Simulation summary

At the PET-OMat-S (machine-learned potential) level, In substituting for Si in zinc-blende SiGe (F-43m) (1 in 27) shows a substitution energy of 0.86 eV. At the LDA level, Si_{C}^0 in monoclinic Si2CO6 (C2) (36-atom cell, chemical potentials of the pure elements) (remark: doubtful) shows a formation energy of -5.17 eV. When HfO2 (phase not stated) is measured, the density is 10.1 g/cm³. At the GGA-PBEsol level, HfO2 (Pca21) shows a lattice constant a of 5.206 Å, a lattice constant b of 4.997 Å, a lattice constant c of 5.021 Å, a density of 10.71 g/cm³, a mean distance to the nearest neighbour of 2.049 Å and a shortest distance between two atoms of 2.021 Å. According to PET-OMAD-S+D3(BJ) (machine-learned potential), a two-dimensional structure of rhombohedral ordered In0.5Ga0.5Se (R3m) (2L) has a cleavage energy of 0.50 J/m2. At the SevenNet-0+D3(BJ) (machine-learned potential) level, Zn2SnGeO6 (C2/m) shows a volume of 11.6 Å³/atom. At the r²SCAN+D4 level, a (100)-oriented surface of tetragonal CaN2 (I4/mmm) (5.3 Å thick film) shows a work function of 2.53 eV. In experiments on In0.5Ga0.5N (alloy, wurtzite, P63mc), the band gap is 1.75 eV (film, 295 K, optical absorption). According to HSE06@PBE, a (11-20)-oriented surface of rhombohedral ordered In0.5Ga0.5N (R3m) (8.5 Å thick film) has a theoretical band gap of 1.43 eV. According to MACE-MPA-0 (machine-learned potential), the (11-20) surface of NiCu2Al (P3m1) (8.0 Å film) has a surface energy of 1.43 J/m2. According to GGA-PBEsol, orthorhombic CoNi2Si6 (Immm) has a lattice constant a of 3.777 Å, a lattice constant b of 5.348 Å, a lattice constant c of 11.31 Å, a density of 5.011 g/cm³, a mean distance to the nearest neighbour of 2.301 Å and a mean distance from Ni to its 8 nearest neighbours of 2.320 Å. According to PBE+D3(BJ), trigonal BiBr3 (P-31m) has a hole mass (harmonic mean over directions) of 1.263 m_e. At the PBE+D3(BJ) level, Hg_{Ga} (site 2 of 4) in trigonal ordered GaSe0.75S0.25 (P3m1) (substituted fraction x = 1/16) (remark: doubtful: the moment doesn't fit the electron count, so bands are partly filled on this k-mesh) shows a net spin moment of the cell of 0.554 μB and a largest spin moment on one atom of 0.028 μB. At the r²SCAN+SOC level, Si_{Ir}^0 (site 2 of 2) in orthorhombic ZrTaIr2Si2 (Pmn2_1) (24-atom cell, chemical potentials of the pure elements) (remark: doubtful: it includes the strain energy of another functional's geometry) shows a formation energy of 2.26 eV.